{"formula": "tetragonal TiHf2Si2", "sg": "No. 127", "xc": "HISS", "computed band gap E_g [eV]": 0.00}
{"formula": "V4WRu", "case": "(110) film, about 8 Å thick, with Fe for the outermost Ru", "xc": "PBEsol", "computed band gap E_g [eV]": 0.00}
{"formula": "tetragonal PdNbTa", "sg": "No. 129", "case": "(1 0 0) face, 6.5 Å thick", "xc": "HSE06", "computed band gap E_g [eV]": 0.00}
{"formula": "cubic PdAsS", "sg": "No. 198", "case": "(0 0 1) face, 11.8 Å thick", "xc": "sX-LDA", "remark": "doubtful: the gap is so narrow that the bands may be crossed or inverted", "computed band gap E_g [eV]": 0.09}
{"formula": "monoclinic TlThTe2Br", "sg": "No. 11", "xc": "TASK", "computed band gap E_g [eV]": 2.55}
{"formula": "chalcopyrite magnesium silicon nitride", "sg": "No. 122", "xc": "HSE06", "computed band gap E_g [eV]": 4.76, "experiment": "MgSiN2 (wurtzite-type superstructure, orthorhombic, Pna21): band gap 5.6 eV (powder, X-ray absorption and emission spectroscopy)"}
{"formula": "tetragonal Ga4YSr", "sg": "No. 119", "xc": "OFR2", "computed band gap E_g [eV]": 0.00}
{"formula": "monoclinic InAgBaP2", "sg": "No. 12", "case": "(0 0 1) face, 9.1 Å thick", "xc": "HSE12", "computed band gap E_g [eV]": 1.20}